{"compound": "hexagonal Zr5CSb3", "space_group": "P6_3/mcm, no. 193", "method": "a learned potential, quasi-harmonic to first order, on a structure that the potential relaxed and DFT didn't", "mean linear thermal expansion at 300 K by a learned potential [10⁻⁶/K]": 8.7, "mean linear thermal expansion from 300 to 1000 K by a learned potential [10⁻⁶/K]": 9.1, "mean Grüneisen parameter at 300 K by a learned potential": 1.74, "thermal pressure coefficient at 300 K by a learned potential [MPa/K]": 3.39, "thermal expansion along a at 300 K by a learned potential [10⁻⁶/K]": 6.6, "thermal expansion along b at 300 K by a learned potential [10⁻⁶/K]": 6.6}
{"compound": "rhombohedral ZnSb2O3Cl2", "space_group": "R32, no. 155", "method": "HSE", "theoretical band gap [eV]": 4.55}
{"compound": "rhombohedral NaRuBr3", "space_group": "R-3, no. 148", "method": "r2SCAN+rVV10", "magnetic moment [μB/atom]": 0.00}
{"compound": "CaY2Se4", "space_group": "P2/m", "method": "DD-r2SCANH with spin-orbit coupling", "theoretical band gap [eV]": 2.31}
{"compound": "tetragonal Ag3GeTe4", "space_group": "I-42m, no. 121", "method": "anisotropic Eliashberg theory in PBEsol", "superconducting temperature by anisotropic Eliashberg theory [K]": 0.0}
{"compound": "cubic MgPd4In3", "space_group": "Im-3m, no. 229", "method": "r2SCAN, from the optical spectrum", "plasma energy of the free electrons [eV]": 7.68}
{"compound": "monoclinic PtSiSb", "space_group": "P2_1/c, no. 14", "system": "temperature: 300", "method": "Boltzmann equation in PET-MAD, on a structure that the potential relaxed and DFT didn't", "share of the lattice thermal conductivity that is tunnelling between modes at 300 K by the Boltzmann equation in a learned potential [%]": 0.0, "share of the heat-carrying phonons' scattering that is by four-phonon collisions at 300 K by the Boltzmann equation in a learned potential [%]": 4, "free path beyond which half of the heat is carried at 300 K by the Boltzmann equation in a learned potential [nm]": 86.2}
{"compound": "zircon-type tantalum borate", "system": "temperature: 300", "method": "r²SCAN", "mean lattice thermal conductivity with one isotope of each element at 300 K by the Boltzmann equation in r2SCAN [W/(m K)]": 46.26, "share of the heat-carrying phonons' scattering that is by four-phonon collisions at 300 K by the Boltzmann equation in r2SCAN [%]": 2, "free path beyond which half of the heat is carried at 300 K by the Boltzmann equation in r2SCAN [nm]": 187.7}
{"compound": "orthorhombic CsBr3 (cesium tribromide)", "space_group": "Pnma, no. 62", "system": "ISPIN = 1", "method": "r2SCAN+rVV10", "formation energy [eV/atom]": -1.10, "expt.": "CsBr3 (Pnma): formation enthalpy = -432.6 kJ/mol (298.15 K, National Bureau of Standards evaluation of measurements)"}
{"compound": "PbBi2MgTe5", "space_group": "P3m1", "method": "r²SCAN", "magnetic moment [μB/atom]": 0.00}
{"compound": "elpasolite Cs2NaScF6", "method": "PBEsol, harmonic", "lowest optical phonon at Γ (negative if imaginary) by PBEsol [cm⁻¹]": 73, "highest phonon at Γ without the LO shift by PBEsol [cm⁻¹]": 479, "lowest phonon among the waves that double the cell (negative if imaginary) by PBEsol [cm⁻¹]": 51, "most imaginary phonon (negative, or 0 if there is none) by PBEsol [cm⁻¹]": 0, "top of the phonon spectrum by PBEsol [cm⁻¹]": 507, "mean phonon frequency by PBEsol [cm⁻¹]": 201}
{"compound": "orthorhombic TlPb2Nb3O10", "space_group": "Pmc2_1, no. 26", "method": "r²SCAN", "density [g/cm³]": 7.31, "energy above competing phases [meV/atom]": 16, "cohesive energy [eV/atom]": 5.81}
{"compound": "tetragonal Th2SnO2", "space_group": "I4/mmm, no. 139", "method": "GGA-PBEsol", "formation energy [eV/atom]": -2.59}
{"compound": "NaCl-type lithium iodide", "method": "r2SCAN+rVV10", "density [g/cm³]": 4.19, "energy above competing phases [meV/atom]": -938, "cohesive energy [eV/atom]": 2.90, "expt.": "density = 4.061 g/cm³ (NaCl structure, 298 K, X-ray density, X-ray diffraction), cohesive energy = 536.62 kJ/mol (298.15 K, atomisation enthalpy at 298 K)"}
{"compound": "rhombohedral YScAl2C2O2", "space_group": "R-3m, no. 166", "method": "r²SCAN", "remark": "without LO-TO splitting", "highest zone-center phonon [cm-1]": 762}
{"compound": "monoclinic HfS3 (hafnium trisulfide)", "space_group": "P2_1/m, no. 11", "method": "r2SCAN+D3", "magnetic moment [μB/atom]": 0.00}
{"compound": "monoclinic Ca3Y(BO3)3", "space_group": "Cm, no. 8", "method": "at 0 K, PBEsol", "largest clamped Pockels coefficient r [pm/V]": 6.58, "largest clamped n³r [pm/V]": 35.3, "largest clamped n³r over the permittivity along the field [pm/V]": 1.78}
{"compound": "monoclinic WB2O6", "space_group": "Cm, no. 8", "method": "GGA-PBEsol", "density [g/cm³]": 3.68}
{"compound": "orthorhombic AgNbO3 (silver niobate)", "space_group": "Pnma, no. 62", "method": "r²SCAN", "magnetic moment [μB/atom]": 0.00}
{"compound": "LiRh3", "space_group": "P-6m2", "method": "r²SCAN", "theoretical band gap [eV]": 0.00}
{"compound": "orthorhombic NaBa4TlN2", "space_group": "Amm2, no. 38", "method": "r2SCAN+rVV10", "formation energy [eV/atom]": -0.51}
{"compound": "monoclinic La2NBrCl2", "space_group": "C2/c, no. 15", "method": "r²SCAN", "density [g/cm³]": 4.72, "cohesive energy [eV/atom]": 5.18}
{"compound": "tetragonal HfSnN2", "space_group": "P4/nmm, no. 129", "method": "a calculation of effective masses (r2SCAN on HSE06's structure, without spin-orbit coupling)", "hole mass in the lightest direction [mₑ]": 0.15, "hole mass in the heaviest direction [mₑ]": 1.25, "holes' distance to the next band at their edge [eV]": 1.26, "electrons' least distance to the next band, among the states near their edge [eV]": 1.11, "holes' least distance to the next band, among the states near their edge [eV]": 0.91}
{"compound": "trigonal SrGaGe", "space_group": "P3m1, no. 156", "method": "GGA-PBEsol", "logarithmic mean energy of the phonons that couple [meV]": 6.3, "London penetration depth without defects [nm]": 75, "coherence length without defects [nm]": 38, "spread of the superconducting gap over the Fermi surface [%]": 35, "product of λ and the phonons' mean square energy [meV²]": 112}